formula; space group; system; theory; remark; result; lab value
TiMoS4; P-6m2; (0001)-plane biaxial strain: +3%, cell clamped out of plane; PBE+D3(BJ); doubtful; density of states within about 0.2 eV of the Fermi level 0.255 states/eV per atom; -
PtCuAl2; P2/m; -; PBEsol; -; "density of states within about 0.2 eV of the Fermi level 0.321 states/eV per atom; mean Fermi velocity 7.436 10⁵ m/s"; -
Cs2AgPBr6; P4/mmm; -; r2SCAN; -; density of states within about 0.2 eV of the Fermi level 0.147 states/eV per atom; -
MoFeIn; I4mm; on the lattice of MoFeAl; LAK; -; "density of states within about 0.2 eV of the Fermi level 0.472 states/eV per atom; mean Fermi velocity 4.526 10⁵ m/s; spin polarisation near the Fermi level -13.27 %; largest spin moment on one atom 2.013 μB"; -
VSnSe4; P-3m1; biaxially strained by -2.4% in the (0001) plane; PBE+D3(BJ); doubtful: the average over energy may be far from the value at the Fermi level itself, and can even change the other way; density of states within about 0.2 eV of the Fermi level 0.375 states/eV per atom; -
NiPS3; C2/m; -; LDA; not the ground state; "density of states within about 0.2 eV of the Fermi level 0.639 states/eV per atom; largest spin moment on one atom 0.000 μB"; ordered moment = 1.05 μB (for Ni, by neutron diffraction)
TaWCSi; R3m; +2% biaxial strain in the (0001) plane, other dimensions held; LDA; -; "density of states within about 0.2 eV of the Fermi level 0.743 states/eV per atom; mean Fermi velocity 4.014 10⁵ m/s"; -
Heusler MnCo2Si; -; keeping the MnCo2Ge lattice; WC; -; "density of states within about 0.2 eV of the Fermi level 0.320 states/eV per atom; mean Fermi velocity 4.938 10⁵ m/s; spin polarisation near the Fermi level 99.66 %; largest spin moment on one atom 2.925 μB"; unstrained MnCo2Si (Heusler, Fm-3m): ordered moment = 3.57 μB (for Mn)
TiSe; P63/mmc; keeping the TiS lattice; PBE; -; density of states within about 0.2 eV of the Fermi level 0.472 states/eV per atom; -
Sr2NbZrO6; P4/mmm; -; PBE; -; density of states within about 0.2 eV of the Fermi level 0.245 states/eV per atom; -
TaWAl6; P-6m2; -; optB88-vdW; -; density of states within about 0.2 eV of the Fermi level 0.621 states/eV per atom; -
NbPtSe4; P2/m; -; vdW-DF-cx; -; density of states within about 0.2 eV of the Fermi level 0.601 states/eV per atom; -